[B3LYP] orthorhombic Y211 in Pnma, no. 62 (remark: of the electrons alone, at long wavelengths): refractive index = 2.05, optical anisotropy Δn = 0.0706
[PBE0] CoTiO3 in R-3 (remark: of the electrons alone, at long wavelengths): refractive index = 2.25, optical anisotropy Δn = 0.171
[DFT-PBEsol] rhombohedral perovskite praseodymium aluminate (remark: of the electrons alone, at long wavelengths): refractive index = 2.16, optical anisotropy Δn = 0.0250
[DFT-PBE] green phase Gd211 (remark: of the electrons alone, at long wavelengths): refractive index = 2.59, optical anisotropy Δn = 0.476
[HSEsol] rock-salt NaCl in Fm-3m (remark: of the electrons alone, at long wavelengths): refractive index = 1.56, optical anisotropy Δn = 0.000; vs expt.: refractive index 1.55 (average index)
[DFT-PBE] tetragonal magnesium tantalate in P42/mnm, no. 136 (remark: of the electrons alone, at long wavelengths): refractive index = 2.25, optical anisotropy Δn = 0.101; vs expt.: refractive index 2.18 (along c, direct focusing in a polarizing microscope)
[DFT-PBEsol] olivine LMP (remark: of the electrons alone, at long wavelengths): refractive index = 1.85, optical anisotropy Δn = 0.0574; vs expt.: refractive index 1.682 (lithiophilite, olivine type, at 589 nm, greatest principal value, natural mineral), size of the birefringence 0.014 (lithiophilite, at 589 nm, approximate maximum birefringence)
[DFT-r2SCAN] diamond (carbon) (remark: of the electrons alone, at long wavelengths): refractive index = 2.40, optical anisotropy Δn = 0.000; vs expt.: refractive index 2.417 (diamond, white light); C (graphite, P63/mmc): size of the birefringence 0.5 (single crystal)